compound  space group  case  method  V/N [Å^3/atom]  experiment
NbPd2Al  P63/mmc  -  DFT (PBEsol)  15.8  -
Bi3SbSe2Te4  Pm  -2% biaxial strain in the (010) plane  r²SCAN+D3(BJ)  31.5  -
Co2PtNi  Pmma  at 8 GPa  MACE-MPA-0 (machine-learned potential)  11.9  -
YZnSbO  P4/nmm  -  DFT (PBEsol)  19.0  -
Ag-Cu-Al compound Ag2Cu4Al  Imm2  -  DFT (r2SCAN)  13.6  -
BeZn3Se4 (beryllium zinc selenide)  P-43m  ε_[001] = +1.5%, uniaxial  PET-MAD-S 1.6 (machine-learned potential)  21.3  -
Mo-Pt-Ag-Al compound MoPtAgAl  F-43m  -  PET-OMat-S (machine-learned potential)  15.9  -
NaBiS2  R3m  R3m order with 40% unlike pairs  hybrid DFT (HSE06)  24.4  -
Ta-Mn-Pd compound TaMnPd6  P-6m2  -  PET-OMat-S (machine-learned potential)  15.2  -
LaY2ScP4 (lanthanum yttrium scandium phosphide)  Imma  (001) in-plane biaxial strain of -2.25%  DFT (r2SCAN)  22.6  -
VFe2C (vanadium iron carbide)  Pna21  ε_[100] = -1.5%, uniaxial  DFT (PBEsol)  9.2  -
ordered MoOI0.5Cl3.5  P1  (100) in-plane biaxial strain of +1.5%  rev-vdW-DF2  24.7  -
Na2SeS  P63mc  +0.8% biaxial strain in the (10-10) plane  PET-OMat-S (machine-learned potential)  24.6  -
tetragonal CaTiO3  I4/mcm  -  hybrid DFT (HSE06)  11.1  volume = 11.76 Å³/atom (298 K, diffraction)
W2VS5Te  P3m1  -  r²SCAN+D3(BJ)  18.9  -
Ti-Co-Cu-Al compound TiCoCuAl  F-43m  -  DFT (r2SCAN)  12.7  -
tellurium (Te)  Pm-3m  under 3 GPa pressure  PBEsol+D3(BJ)  28.8  Te (P3121) at ambient pressure: volume = 33.94 Å³/atom (diffraction)
Lu2NiIrAl4  Amm2  +3% biaxial strain in the (010) plane  DFT (r2SCAN)  18.1  -
C8H5ClN4  P-1  under 3 GPa pressure  r²SCAN+D3(BJ)  9.3  C8H5ClN4 (P-1) at ambient pressure: volume = 11.48 Å³/atom (187 K, diffraction)
XA-type Fe2CoSi  -  -  PET-OMat-S (machine-learned potential)  11.0  -
NiAs-type BeTe  P63/mmc  at 20 GPa  PET-OMAD-S (machine-learned potential)  15.5  -
PtNb2S6 (platinum niobium sulfide)  C2/m  under 2 GPa pressure  optPBE-vdW  19.2  -
SrTiN2O8  C2/c  -  DFT (PBEsol)  11.4  -
Y2ScZn6Al6  Fmmm  +2.4% uniaxial strain along [001]  DFT (PBEsol)  17.7  -